Computed values

With PBEsol, we obtain for a neutral Si vacancy in Ge3Si (Pmc21) (32-atom cell, Ge-rich) a defect formation energy of 2.3 eV.
Experimentally, Nb (Im-3m) has a volume of 18.56 Å³/atom (diffraction). With PET-OMat-S (machine-learned potential), we obtain for Nb (Cccm, no. 66) a volume of 19 Å³/atom.